| crystal | symmetry | case | method | remark | result | lab value |
|---|---|---|---|---|---|---|
| Nb3Zn3N | Fd-3m | - | DFT-r2SCAN | - | minimum plasma frequency over all directions 2.16 eV; highest Drude plasma frequency along any direction 2.16 eV; unscreened plasma frequency along a 2.16 eV; ħω_p,b 2.16 eV; unscreened plasma frequency along c 2.16 eV; rms Fermi velocity 1.95 10⁵ m/s | - |
| GdBiTe3 | R3m | - | Boltzmann equation in r2SCAN+rVV10 | without scattering by spins | maximum-to-minimum directional phonon thermal conductivity ratio at 300 K from vdW-corrected r²SCAN 2.86; minimum over directions of the lattice thermal conductivity κ_l at 300 K from r2SCAN Boltzmann transport 0.91 W/(m·K); direction-averaged lattice contribution to the thermal conductivity at 300 K from Boltzmann transport theory at the r2SCAN level 2.04 W/(m·K) | - |
| HfNiAu intermetallic | No. 187 | - | DFT-r2SCAN | - | degree of current spin polarization (negative when minority-spin dominated) 0.00 %; minimum plasma frequency over all directions 4.65 eV; highest Drude plasma frequency along any direction 5.65 eV; resistivity–mean free path product 8.7 10⁻¹⁶ Ω m²; resistivity × electron MFP, best axis 8.1 10⁻¹⁶ Ω m²; ρλ figure of merit along the least favorable axis 10.0 10⁻¹⁶ Ω m² | - |
| nickel copper silicide Ni4Cu3Si | No. 139 | - | DFT-r2SCAN | - | G 69 GPa; Young's modulus of elasticity 186 GPa | - |
| AgCuIn10S16 | P-4m2 | (111) surface | DFT-r2SCAN | - | E_surf 0.49 J/m^2 | - |
| Nb3Mo13 intermetallic | No. 166 | - | DFT-r2SCAN | - | calculated density 9.89 g/cm³; energy relative to the most stable decomposition products 7 meV/atom; atomisation energy per atom 5.83 eV/atom; density of states at the Fermi level 0.51 per eV per atom | - |
| VIr8 intermetallic | No. 139 | - | Eliashberg theory (on r2SCAN's linear response, with PBEsol's spin-orbit correction) | - | Sommerfeld constant from r2SCAN with any spin-orbit coupling correction included 24.25 mJ/(mol K²); superconducting transition temperature from anisotropic Eliashberg theory in r2SCAN, including any correction for spin-orbit coupling 1.4 K; r2SCAN electron-phonon coupling constant λ including any spin-orbit correction 0.50; T_c from the isotropic Eliashberg equations using r2SCAN with any SOC correction applied 1.4 K; clean-limit λ_L (r2SCAN, SOC-corrected where applicable) 47 nm; intrinsic coherence length ξ_0 (r²SCAN, SOC-corrected where applicable) 287 nm | - |
| barium manganese vanadium oxide BaMnV2O8 | No. 12 | - | r2SCAN+U | the magnetic order is undecided | highest magnetic moment on any atom 2.55 μ_B; magnetization 0.20 T; E(lowest non-FM order) − E(FM) 0.0 meV per magnetic atom | - |
| Sn2GeO6 | No. 136 | - | DFT-r2SCAN | - | ΔE_f -1.82 eV/atom | - |
| zinc tantalum oxide Zn3Ta2O8 | No. 15 | - | DFT-HSE06 | - | BTE-calculated κ_latt in the direction of easiest heat flow at 300 K (DFT-HSE06) 7.43 W/(m·K) | - |
| calcium titanium oxide Ca2Ti3O8 | No. 12 | - | TASK | - | calculated E_g^dir − E_g (TASK) 0.18 eV | - |
| Bi25FeO40 | P23 | (110) surface | r2SCAN+U | perhaps lowered by a distortion | E_surf 0.55 J/m^2 | - |
| Sc8RuAg2 intermetallic | No. 12 | - | Meep, on r2SCAN | - | WGP extinction ratio at 248 nm 17.3 dB; TM transmittance of the wire-grid polarizer at 248 nm 41 % | - |
| ZnAlPS | No. 25 | - | r2SCAN+rVV10 | - | orientationally averaged coefficient of linear thermal expansion α_L at 300 K from fully quasiharmonic r²SCAN calculations 5.9 ×10⁻⁶ K⁻¹; percentage of the positive CTE contribution offset by negative-Grüneisen modes at 300 K (r2SCAN) 10 %; adiabatic temperature change with pressure dT_ad/dP (300 K, r2SCAN with dispersion) 2.91 K/GPa | - |
| calcium molybdenum oxide Ca3MoO6 | No. 14 | - | DFT-r2SCAN | - | V/N 12.8 Å³ per atom | - |
| LiInSiO4 | No. 62 | - | DFT-HSE06 | - | V/N 11.1 Å³ per atom | volume 11.02 Å³/atom (293 K, diffraction) |